| formula | space group | system | functional | remark | result | experiment |
|---|---|---|---|---|---|---|
| W3Ga | Pm-3n | - | TM | - | formation energy from the elements 0.00 eV atom⁻¹ | - |
| Cs3AuCl2 | I4/mmm, no. 139 | - | PBEsol | - | average electron effective mass 0.43 m₀ | - |
| 3R-NbS2 | - | ε_biax = +1% in the (0001) plane | GFN1-xTB (tight binding) | doubtful: it relaxed to a cell whose proportions differ from the given one's by over 8%; without LO-TO splitting | highest phonon wavenumber at q = 0 (without LO–TO splitting) 330 cm⁻¹ | unstrained NbS2 (3-layer polytype, R3m): highest zone-centre phonon = 450 cm⁻¹ (Raman spectroscopy) |
| Rh3Ir | Pm-3m, no. 221 | +3% uniaxial deformation along [001] | HSE06 | - | theoretical electronic band gap 0.00 eV | - |
| In2TeSe | R3m, no. 160 | - | r2SCAN+D3(BJ) | - | formation energy from the elements -0.54 eV atom⁻¹ | - |
| LuScGe2O7 | C2, no. 5 | - | LDA | - | theoretical electronic band gap 4.02 eV | - |
| Cs2NaTaTe4 | I-42m | - | PBEsol+SOC | - | theoretical electronic band gap 1.16 eV | - |
| thortveitite (Sc2Si2O7) | C2/m, no. 12 | pressurized to 3 GPa | PBEsol | - | frequency of the lowest Γ-point optical mode (negative values denote imaginary frequencies) 138.2 cm⁻¹; directionally averaged lattice thermal conductivity κ_L at 300 K 8.566 W/mK; lattice thermal conductivity (κ_xx + κ_yy + κ_zz)/3 at 300 K with one isotope per element 8.578 W/mK | Sc2Si2O7 (C2/m) at ambient pressure: thermal conductivity = 9.3 W/(m K) (polycrystal, 295 K, steady-state thermoreflectance) |